Computed values

crystal; space group; case; method; volume [Å³ per atom]; experiment
Ru2AgCu3; Amm2; at 6 GPa; HSE; 13.1; -
VSb2; I4/mcm; -; DFT-LDA; 19.2; volume 20.18 Å³/atom (293 K, diffraction)
CdAl2; Fm-3m; -; PET-OMat-S (machine-learned potential); 21.5; -
Ta2CN; P3m1; (0001) plane strained biaxially by -1%; r²SCAN+rVV10; 13.2; -
RuB2; Pmmn; +1% biaxial strain in the (010) plane; optB86b-vdW; 9.1; unstrained RuB2 (Pmmn): volume 8.97 Å³/atom (diffraction)
chalcopyrite CuGaSe2; -; -; DFT-LDA; 20.8; volume 21.76 Å³/atom (293 K, diffraction)
NaLiTeO4; I-4; -; GGA-PBEsol; 16.4; -
AlB7N8; P3m1; -0.5% biaxial strain in the (0001) plane; PET-OMat-S (machine-learned potential); 6.5; -
MgCd2STe2; I-4m2; -; PET-OMAD-S (machine-learned potential); 30.5; -
Ba2FeO2F2; I4/mmm; -; HSE03; 17.3; -
HfCuZn; P-6m2; -; GGA-PBEsol; 15.3; -
Bi2S2Te; Cm; -; r²SCAN+D3(BJ); 28.7; -